First-principles data

We ran MACE-MPA-0 (machine-learned potential) on La2RuGa10 (space group I4/mmm) and found that its volume per atom is 20 Å3/atom.
When C26H10F4S4 (space group P21/c) (at 2 gigapascals) is calculated with HSE06+D3(BJ) (remark: doubtful: the cell isn't fully relaxed), the volume per atom is 10 Å3/atom. When C26H10F4S4 (P21/c) at ambient pressure is measured, the volume is 11.46 Å³/atom (113 K, diffraction).
We ran r2SCAN meta-GGA on Ca3Cu3Ga6Sn2Si (space group C2) (at 9 gigapascals) and found that its volume per atom is 18 Å3/atom.
We ran DFT-LDA on GeSb2S2Te2 (space group Imm2) and found that its volume per atom is 27 Å3/atom.
We ran DFT-LDA on TiPdAu (space group I4mm) (-1% [110] uniaxial strain) and found that its volume per atom is 15 Å3/atom.
We ran MACE-MPA-0 (machine-learned potential) on Ag3Cd2AsO6 (space group C2/m) and found that its volume per atom is 15 Å3/atom.
When MoCoCu2 (space group P4/mmm) is calculated with r2SCAN meta-GGA (remark: doubtful: it relaxed to a cell whose proportions differ from the given one's by over 8%), the volume per atom is 13 Å3/atom.
When Sn2WMoS8 (space group P3m1) (-0.5% uniaxial strain along [1-100]) is calculated with rev-vdW-DF2 (remark: doubtful: the cells may differ in a second way, such as a distortion that only some of them made, so their differences needn't come from the stated change), the volume per atom is 20 Å3/atom.
When MgGeN2 (magnesium germanium nitride) (space group R-3m) is calculated with TM, the volume per atom is 9 Å3/atom.
We ran rev-vdW-DF2 on HfSn4Se10 (space group P-3m1) (+0.75% equibiaxial strain in (0001)) and found that its volume per atom is 26 Å3/atom.
When AgBiTe2 (silver bismuth telluride) (space group I-42d) is calculated with r2SCAN meta-GGA, the volume per atom is 38 Å3/atom. In the lab, AgBiTe2 (P-3m1) shows a volume of 29.89 Å³/atom (diffraction).
We ran r2SCAN+D3(BJ) on IrSeSO8 (space group Cm) and found that its volume per atom is 13 Å3/atom.
We ran PET-OMat-S (machine-learned potential) on MnAu5 (space group Amm2) and found that its volume per atom is 17 Å3/atom.
We ran r2SCAN+D3(BJ) on LiYBr4 (space group P2/m) (+1% [010] uniaxial strain) and found that its volume per atom is 29 Å3/atom.
We ran HSE06+D3 on LiH3N3C3Se3Cl (space group R3m) (at 4 gigapascals) and found that its volume per atom is 15 Å3/atom.
We ran PET-OMat-S (machine-learned potential) on LuNi2Si3 (space group I4/mmm) and found that its volume per atom is 15 Å3/atom.
We ran r2SCAN meta-GGA on Ag2Cu3Al5 (space group Cm) (-1.6% equibiaxial strain in (100)) and found that its volume per atom is 15 Å3/atom.
We ran HSE06 hybrid DFT on Ba2MnO3 (space group P-3m1) and found that its volume per atom is 17 Å3/atom. Experimentally, Ba2MnO3 (Cc) has a volume of 17.88 Å³/atom (diffraction).
We ran DFT (PBEsol) on Ru4Pd4Ni (space group I4/mmm) (+1% uniaxial strain along [001]) and found that its volume per atom is 14 Å3/atom.
We ran MACE-MPA-0 (machine-learned potential) on Ru3Ni (space group Pmm2) and found that its volume per atom is 13 Å3/atom.
We ran MACE-MPA-0 (machine-learned potential) on Bi2Sn3As6 (space group R3m) and found that its volume per atom is 26 Å3/atom.
We ran r2SCAN meta-GGA on Ir5Ni (space group P4/mmm) and found that its volume per atom is 14 Å3/atom.
When CrNbN2 (space group Cm) is calculated with MACE-MPA-0 (machine-learned potential), the volume per atom is 10 Å3/atom.
When Co3Pd4Ni (space group Pmm2) (+1% [010] uniaxial strain) is calculated with EAM (force field), the volume per atom is 13 Å3/atom.